Simulation summary

When ZnMgSr [P4/nmm] is calculated with r2SCAN meta-GGA, the colour CIELAB (L*) is 87, the colour CIELAB (a*) is -4, the colour CIELAB (b*) is 10 and the colour CIELAB (C*) is 11.

When CsCdInF6 [Imma] is calculated with r2SCAN meta-GGA, the distance to the next valence band is 0.56 eV.

When Ga₅ZnRh₆ [Cmmm] is calculated with r2SCAN meta-GGA, the bulk modulus is 212 GPa.

We ran r2SCAN meta-GGA on PuLaH₅ [Cc] and found that its electron mass (at 2° from the normal to the bc plane) is 2.4 m_e, its electron mass (at 2° from c) is 3.0 m_e and its electron mass (along b) is 5.2 m_e.

When Pd4CuGaP [P4/mmm] is calculated with r2SCAN meta-GGA, the permittivity at 633 nm (ε1) is -3.5 and the permittivity at 633 nm (ε2) is 20.

We ran r2SCAN meta-GGA on In₂Li₇ [P-3m1] and found that its wavelength (dip in reflectance) is 450 nm and its reflectance (dip in reflectance) is 28 %.

We ran r2SCAN meta-GGA on Pd₂YbAs₂ [I4/mmm] and found that its field gradient Vzz (As) is 12.5 ×10²¹ V/m², its field gradient's asymmetry (As) is 0.00, its quadrupole coupling size (As) is 93.7 MHz and its highest NQR line (As) is 46.8 MHz.

We ran r2SCAN meta-GGA on NbHf₅Si₄ [P4/m] and found that its plasma frequency is 3.74 eV, its rms Fermi velocity is 4.25 ×10⁵ m/s, its resistivity times mean free path is 15.4 ×10⁻¹⁶ Ω m², its lowest plasma frequency is 3.68 eV, its highest plasma frequency is 3.77 eV and its resistivity times mean free path along best axis is 15.0 ×10⁻¹⁶ Ω m².

When CaMn(SeO4)2 [R-3] is calculated with r²SCAN+U, the field gradient Vzz (Ca) is -0.79 ×10²¹ V/m², the field gradient's asymmetry (Ca) is 0.00, the quadrupole coupling size (Ca) is 0.784 MHz, the highest NQR line (Ca) is 0.168 MHz, the field gradient Vzz (Mn) is -1.16 ×10²¹ V/m² and the field gradient's asymmetry (Mn) is 0.00.

When Bi₄PtPdBa₂ [Amm2] is calculated with r²SCAN+rVV10, the elastic constant (C11) is 87.7 GPa, the elastic constant (C12) is 41.0 GPa, the elastic constant (C13) is 49.2 GPa, the elastic constant (C22) is 73.4 GPa, the elastic constant (C23) is 40.0 GPa and the elastic constant (C33) is 93.4 GPa.

When ZnMg₂ [P6₂22] is calculated with r2SCAN meta-GGA, the states at the Fermi level is 0.38 per eV per atom.

We ran HSE06 hybrid DFT on Sc₂S₃ (discandium trisulfide) [C2/m] and found that its theoretical least direct gap is 2.52 eV and its theoretical band gap with spin-orbit coupling is 1.89 eV. In experiments on Sc2S3 (Fddd), the band gap is 2.8 eV and the optical gap is 2.53 eV (at an unstated temperature, by diffuse reflectance, on a powder).

When Ba2Ca [Pnma] is calculated with r2SCAN meta-GGA, the nearest neighbours (Ca–Ca) is 4.01 Å and the nearest neighbours (Ba–Ca) is 4.09 Å.

When CeMn2Si2 [I4/mmm] is calculated with r2SCAN meta-GGA, the unscreened plasma energy of free electrons is 2.20 eV, the least unscreened plasma energy over polarisations is 1.98 eV, the lowest plasmon is 15.34 eV, the sunlight absorbed by an opaque piece is 52 %, the daylight through a 10 nm film is 23 % and the width of hyperbolic range is 0.00 eV.

When Ru₂AsP₃ [Pm] is calculated with r2SCAN meta-GGA, the mean Bader basin volume (Ru) is 14.5 Å³, the mean Bader basin volume (As) is 16.3 Å³ and the mean Bader basin volume (P) is 15.2 Å³.

When GaFe₁₄Cr [Cmmm] is calculated with r2SCAN meta-GGA, the quadrupole coupling size (Ga) is 7.11 MHz and the highest NQR line (Ga) is 3.99 MHz.